Calculated properties

Cs2Pt3Te2Se2 in R3m, rhombohedral | PBE | density 6.57 g/cm³ | energy above competing phases 15 meV/atom | cohesive energy 3.79 eV/atom
ZrGeTe3Se in P2_1/m, monoclinic | r²SCAN | density 5.60 g/cm³ | energy above competing phases 21 meV/atom | cohesive energy 3.84 eV/atom
cesium zinc chloride (CsZnCl3) in Immm, orthorhombic | r²SCAN | volume 32.3 Å³ per atom
NiSi in Pmmn | r²SCAN | formation energy -0.41 eV per atom; vs observed: NiSi (Pnma): formation enthalpy -86.3 kJ/mol
ZrGeSb in P4/nmm, tetragonal | r2SCAN, from the Fermi surface | mean plasma frequency 4.40 eV
ZnSnTeO6 in P312, trigonal | r²SCAN | electron effective mass 0.27 electron masses
yttrium hexaboride in Pm-3m, cubic | r²SCAN | density 3.73 g/cm³ | energy above competing phases 16 meV/atom | states at Fermi level 0.11 per eV per atom; vs observed: density 3.67 g/cm³ (CaB6 type)
lithium titanium selenide (Li2TiSe3) in C2/m, monoclinic | r2SCAN+rVV10 | volume 18.8 Å³ per atom
sodium tantalum oxide in R-3, rhombohedral | r²SCAN | static dielectric constant 11.9; vs observed: NaTaO3 (Pnma): static permittivity 113.8 (polycrystal, microwave measurement at 3.52 GHz)
bismuth gallium oxide (BiGaO3) in Cm, monoclinic | r²SCAN | calculated band gap 2.65 eV
sodium bismuth sulfide in Fd-3m, cubic | r²SCAN | hole mass in the heaviest direction 1.80 mₑ | holes' distance to the next band at their edge 0.18 eV | electrons' least distance to the next band, among the states near their edge 0.17 eV | holes' least distance to the next band, among the states near their edge 0.00 eV | distance from the electrons' edge to the other spin's 0.00 eV | distance from the holes' edge to the other spin's 0.00 eV
Na2RuONCl5 in Pmn2_1, orthorhombic | r2SCAN+rVV10 | magnetic moment 0.00 μB per atom